DFT results

With GGA-PBE, we obtain for YScV2O6 (P-3m1) (spins alternating (0001) planes) a net magnetic moment μ of 0.00 Bohr magnetons per atom.

With GGA-PBE, we obtain for Hf2ZrFe6Ni3 (R-3m) a net magnetic moment μ of 0.97 Bohr magnetons per atom.

With PBE+U, we obtain for chromium iron nickel oxide (CrFeNi<sub>4</sub>O<sub>8</sub>) (C2/m, No. 12) a net magnetic moment μ of 0.43 Bohr magnetons per atom.

With DFT-LDA, we obtain for Cu2FeSnS4 (Fmm2) (+3% biaxial strain in the (100) plane) a net magnetic moment μ of 0.00 Bohr magnetons per atom.

Calculations on Mg<sub>3</sub>FeSi<sub>2</sub>O<sub>8</sub> (Pmc2<sub>1</sub>, No. 26) (ε_[010] = +2.25%, uniaxial) with r²SCAN yield a net magnetic moment μ of 0.29 Bohr magnetons per atom.

Calculations on NiSiF6 (P4/mmm) with DFT-LDA yield a net magnetic moment μ of 0.15 Bohr magnetons per atom.

Calculations on SrYNi2O5 (P4/mmm) with PBE+U yield a net magnetic moment μ of 0.33 Bohr magnetons per atom.

With SCAN, we obtain for VNbO4 (P-4m2) (at 6 GPa) a net magnetic moment μ of 0.33 Bohr magnetons per atom.

With GGA-PBE, we obtain for lithium vanadium oxide (Li<sub>2</sub>VO<sub>2</sub>) (C2/m, No. 12) a net magnetic moment μ of 0.00 Bohr magnetons per atom.

Calculations on MnCoNi<sub>6</sub> intermetallic (Pmm2, No. 25) with r²SCAN yield a net magnetic moment μ of 1.21 Bohr magnetons per atom.

Calculations on body-centered cubic Ir with WC yield a net magnetic moment μ of 0.49 Bohr magnetons per atom.

In experiments on Ba0.5La0.5CoO3 (P4/mmm), the saturation moment per atom is 0.3 μB (5 K, SQUID magnetometry). Calculations on barium lanthanum cobalt oxide (BaLaCo<sub>2</sub>O<sub>6</sub>) (P4/mmm, No. 123) (AFM stacking of FM (001) layers) with GGA-PBE (remark: doubtful) yield a net magnetic moment μ of 0.00 Bohr magnetons per atom.

Calculations on FeAl intermetallic (Pm-3m, No. 221) (pressure: 5 GPa) with DFT-LDA yield a net magnetic moment μ of 0.34 Bohr magnetons per atom.

Experimentally, unstrained CoFe (CuZn type, Pm-3m) has a saturation moment per atom of 2.35 μB (0 K, ordered state). With GGA-PBEsol, we obtain for CoFe intermetallic (Cmmm, No. 65) (ε_[100] = +1.5%, uniaxial) a net magnetic moment μ of 2.17 Bohr magnetons per atom.

Calculations on Sb<sub>2</sub>RuFeO<sub>6</sub> (C2/m, No. 12) (pressure: 10 GPa) with GGA-PBE (remark: doubtful) yield a net magnetic moment μ of 0.31 Bohr magnetons per atom.

With GGA-PBEsol, we obtain for Fe2PF (R-3m) (remark: doubtful: the cell's symmetry or starting geometry may have kept it from a lower structure) a net magnetic moment μ of 0.65 Bohr magnetons per atom.

With DFT-LDA, we obtain for copper indium aluminum oxide (CuIn<sub>2</sub>Al<sub>3</sub>O<sub>8</sub>) (Cm, No. 8) (+1.6% (001) biaxial strain) a net magnetic moment μ of 0.00 Bohr magnetons per atom.

With WC, we obtain for MnMoN2 (P-6m2) (remark: not the ground state) a net magnetic moment μ of 0.71 Bohr magnetons per atom.

Calculations on CrAu<sub>4</sub> intermetallic (I4/m, No. 87) (AFM stacking of FM (001) layers) with GGA-PBEsol yield a net magnetic moment μ of 0.00 Bohr magnetons per atom.

As measured, Fe0.25Co0.25Ni0.25Pd0.25 (alloy, Fm-3m) has a saturation moment per atom of 1.458 μB (50 K, isothermal magnetization curve). Calculations on FeCoPdNi intermetallic (Pmmm, No. 47) with GGA-PBE yield a net magnetic moment μ of 1.38 Bohr magnetons per atom.

With SCAN, we obtain for BiCoO<sub>2</sub>S (Pmm2, No. 25) a net magnetic moment μ of 0.00 Bohr magnetons per atom.

Calculations on CoAg intermetallic (P-6m2, No. 187) with DFT-LDA yield a net magnetic moment μ of 0.83 Bohr magnetons per atom.

Calculations on Bi2FeAlO6 (R3) (-0.5% uniaxial strain along [0001]) with GGA-PBEsol (remark: not the ground state) yield a net magnetic moment μ of 0.50 Bohr magnetons per atom.

With WC, we obtain for manganese telluride (Mn<sub>2</sub>Te<sub>3</sub>) (R-3c, No. 167) a net magnetic moment μ of 0.00 Bohr magnetons per atom.